Simulation summary

Sc₄TiVPd₆ in C2/m
functional: DFT (r2SCAN)
remark: doubtful
theoretical density: 7.433 g/cc
mean nearest-neighbour (NN) spacing: 2.734 angstrom
a-axis length: 8.967 angstrom
b lattice parameter: 6.709 angstrom
length of lattice vector c: 7.156 angstrom
angle β between the conventional lattice vectors a and c: 107.8 °

VCrW in I4mm
functional: SCAN+rVV10
E_f: -0.01 eV/atom

GeSi₂ in Imma, -1% axial strain in the [010] direction
functional: DFT (LDA)
calculated minimum direct energy gap: 0.815 eV

WN2 in P-6m2, +1.2% biaxial strain in the (10-10) plane
functional: DFT (r2SCAN)
low-frequency dielectric constant: 13.6

ZnMoO₄ (zinc molybdenum oxide) in I4₁/a
functional: DFT (r2SCAN)
mean electronic dielectric constant ε∞: 4.896
directionally averaged long-wavelength refractive index: 2.213
birefringence n∥ − n⊥ relative to the optic axis: -0.186

Cs₂Ag₂TiS₄ in C222
functional: rSCAN
volume per atom: 28.2 Å³ per atom
expt.: Cs2Ag2TiS4 (P42/mcm): volume = 27.35 Å³/atom (153 K, diffraction)

Sr₃TiAl₂O₉ in P3̄m1
functional: SG4
density of electronic states g(E) within roughly 0.4 eV on either side of the Fermi level: 0.557 states/eV per atom

LiIrSe2 in R-3m, -1.5% biaxial strain in the (11-20) plane
functional: WC
volume per atom: 17.9 Å³ per atom

NaGaSTe in P3̄m1, in the unit cell of InGaSTe
functional: rVV10
remark: without LO-TO splitting
highest Γ-point phonon frequency: 235 cm^-1

Au₅Al in P4/mmm
functional: DFT (PBEsol)
density of electronic states g(E) within roughly 0.2 eV on either side of the Fermi level: 0.273 states/eV per atom
ħω_p (directional average): 7.029 eV
in-plane Drude plasma frequency: 7.386 eV
directionally averaged resistivity–mean free path product: 11.00 10⁻¹⁶ Ω m²
basal-plane ρλ: 10.15 10⁻¹⁶ Ω m²
ρλ product along [001]: 13.19 10⁻¹⁶ Ω m²

BeZnSn2As4 in I-42m
functional: DFT (r2SCAN)
E_f: -0.26 eV/atom

TaZr₃Ga₂ in Fmm2
functional: hybrid DFT (HSE06)
calculated bandgap energy: 0.00 eV